Simulation summary

compound, space group, case, experimental value, method, result
Ge1 S6 W2, "P-3m1, No. 164", -, -, r2SCAN+rVV10, total magnetic moment per atom 0.00 Bohr magnetons per atom
Co4 Ni1, "I4/m, No. 87", -, -, r2SCAN, total magnetic moment per atom 1.61 Bohr magnetons per atom
Fe9 Sn1, "P-1, No. 2", -, -, r2SCAN, heat of formation 0.02 eV/atom
Ti2WPt, Fm-3m, -, -, r2SCAN, total magnetic moment per atom 0.00 Bohr magnetons per atom
Mn16 Nb7 Sn8 Ta1, "F-43m, No. 216", -, -, r2SCAN, calculated density 8.19 g/cm³; E_hull (compound itself excluded from the hull) 36 meV/atom; cohesive energy (E_coh) 4.17 eV/atom; D(EF) 0.42 per eV per atom
Ca3 O5 Si1, "P63mc, No. 186", -, Ca3 O5 Si1 (phase not stated): Young's modulus 135 GPa, r2SCAN, modulus of rigidity (G) 56 GPa; elastic modulus 142 GPa
Fe6 H8 Hf3, "I41/a, No. 88", (112) surface plane, -, r2SCAN, γ_surf 1.58 J/m^2
O4 Rh1 Ta1, "I41md, No. 109", -, -, HSE06, theoretical direct band gap 2.76 eV
Mn3 Mo1 N4, "P3m1, No. 156", -, -, r2SCAN, heat of formation -0.61 eV/atom
Ag2 Al1 I1 O6, "Fm-3m, No. 225", -, -, HSE06, theoretical direct band gap 2.05 eV; theoretical E_gap with SO coupling 1.34 eV
In2 O3 Si1, "C2/m, No. 12", -, -, r2SCAN, theoretical energy band gap 0.11 eV
As1 Mn2 O5, "C2/c, No. 15", -, -, r2SCAN, bulk modulus K 111 GPa
Al1 Li1 Mg1 P2, "F-43m, No. 216", -, -, r2SCANh, theoretical direct band gap 2.20 eV; calculated density 2.10 g/cm³; E_hull (compound itself excluded from the hull) 44 meV/atom
Cu3 Mo2 O10, "P21/c, No. 14", -, -, r2SCAN+U, energy of the lowest non-altermagnetic order relative to the lowest altermagnetic order -0.4 meV per magnetic atom
F6 Hg2 Mn1, "Pca21, No. 29", -, -, r2SCAN+U+rVV10, calculated density 7.74 g/cm³; E_hull (compound itself excluded from the hull) 14 meV/atom; D(EF) 0.04 per eV per atom
Mg1 Mn1 O4 Sc1, "Imma, No. 74", -, -, r2SCAN+U, total magnetic moment per atom 0.00 Bohr magnetons per atom
BeAlBO4, Pnma, -, -, r2SCAN, calculated density 3.58 g/cm³; cohesive energy (E_coh) 6.40 eV/atom
Cu2 Ir1 O4, "P2/m, No. 10", -, -, r2SCAN, cell volume per atom 11.0 Å^3/atom
Co1 Fe1 Se3, "Pmn21, No. 31", -, -, r2SCAN+rVV10, calculated density 5.12 g/cm³; E_hull (compound itself excluded from the hull) 169 meV/atom; cohesive energy (E_coh) 3.81 eV/atom; D(EF) 0.30 per eV per atom
Ir1 Mn7, "Fm-3m, No. 225", (311) surface plane, -, r2SCAN, γ_surf 2.04 J/m^2
In1 O4 Rb2 Tl1, "I-4, No. 82", -, -, r2SCAN, cell volume per atom 19.6 Å^3/atom
InZr3N5, Pmma, -, -, r2SCAN, cell volume per atom 13.6 Å^3/atom
La3 O12 V4, "I4/mmm, No. 139", "double counting: following, bands: r2scan, kelvin: 600", -, "r2SCAN+DMFT at 600 K, paramagnetic", theoretical paramagnetic-phase band gap from dynamical mean-field theory 0.0 eV
Al2 Cu1 O4, "C2/m, No. 12", -, "Al2 Cu1 O4 (spinel, Fd-3m): density 4.55 g/cm³ (X-ray density)", r2SCAN+U+rVV10, calculated density 3.96 g/cm³; E_hull (compound itself excluded from the hull) 101 meV/atom
Si1 Ti2, "I4/mcm, No. 140", (332) surface plane, -, r2SCAN, γ_surf 2.40 J/m^2
H4 Mn1 V1, "P4/mmm, No. 123", -, -, r2SCAN, H2 removal energy averaged over the entire H2 content 0.28 eV per molecule; theoretical gravimetric H2 release capacity 3.67 %
Fe10 Na9 S8 Se12 Zn1, "I-4, No. 82", -, -, r2SCAN+rVV10, cell volume per atom 23.3 Å^3/atom
hexagonal close-packed Sr, -, -, Sr (Fm-3m): volume 56.32 Å³/atom (diffraction), r2SCAN, cell volume per atom 57.1 Å^3/atom
ZrSeS, P21/m, -, -, AFQMC on cohesion (against r2SCAN+rVV10), cohesive energy correction ΔE_coh from AFQMC 0.01 eV/atom
Mo1 N2 Zn1, "P-6m2, No. 187", -, -, r2SCAN, calculated density 6.90 g/cm³; cohesive energy (E_coh) 4.52 eV/atom; D(EF) 0.122 per eV per atom
CrFe2P3, Pnma, -, -, r2SCAN, bulk modulus K 132 GPa
Cu2 Ni1, "Immm, No. 71", -, -, r2SCAN, total magnetic moment per atom 0.00 Bohr magnetons per atom